{"formula": "hafnium platinum silicide (HfPtSi)", "sg": "F-43m", "case": "uniaxial ε_[001] = +3%, ε⊥ = 0", "xc": "DFT (PBE)", "ΔE vs. the undeformed cell [meV per atom]": 11.03, "longitudinal stress in uniaxial tension (+) or compression (−) [GPa]": 6.142}
{"formula": "MnCo intermetallic", "sg": "P-6m2", "case": "-3% axial strain in the [0001] direction", "xc": "MEAM (force field)", "ΔE vs. the undeformed cell [meV per atom]": 6.193, "longitudinal stress in uniaxial tension (+) or compression (−) [GPa]": -5.742}
{"formula": "boron phosphide (BP)", "case": "sheet", "xc": "HSE06 hybrid DFT", "calculated minimum direct band gap [eV]": 1.366}
{"formula": "SrCaHfSnO6", "sg": "I-4", "xc": "MACE-MPA-0 (machine-learned potential)", "formation enthalpy [eV/atom]": -2.96}
{"formula": "Y2Sc2GaN5", "sg": "C2/m", "xc": "r2SCAN meta-GGA", "mh* (harmonic average over directions) [m_e]": 0.509}
{"formula": "BaCaF2Cl2", "sg": "P4mm", "case": "+0.8% uniaxial strain along [001]", "xc": "PBE+D3", "calculated band gap [eV]": 5.34}
{"formula": "Ta2Nb2Si3Ge", "sg": "Pm", "case": "biaxially strained by +0.75% in the (001) plane", "xc": "WC", "average DOS within approximately ±0.2 eV of the Fermi level [states/eV per atom]": 0.421}
{"formula": "erlichmanite (osmium disulfide)", "xc": "PET-MAD-S 1.6 (machine-learned potential)", "volume per atom [Å3/atom]": 15.0, "experiment": "volume 14.79 Å³/atom (diffraction)"}
{"formula": "BiRuO3", "sg": "R3c", "xc": "DFT (PBEsol)", "volume per atom [Å3/atom]": 11.8}
{"formula": "zirconium molybdenum carbide (Zr4MoC5)", "sg": "R-3m", "case": "+2.4% axial strain in the [0001] direction", "xc": "r2SCAN meta-GGA", "mean lateral strain ε_lat [%]": -0.539}
{"formula": "tin molybdenum selenide (SnMoSe4)", "sg": "P2/m", "xc": "r2SCAN meta-GGA", "remark": "doubtful: it includes the strain energy of another functional's geometry", "formation enthalpy [eV/atom]": -0.37}
{"formula": "ordered Ge0.5Si0.5O2", "sg": "I-4m2", "case": "lattice fixed to that of SnSiO4", "xc": "DFT-LDA", "remark": "doubtful", "mh* (harmonic average over directions) [m_e]": 4.001}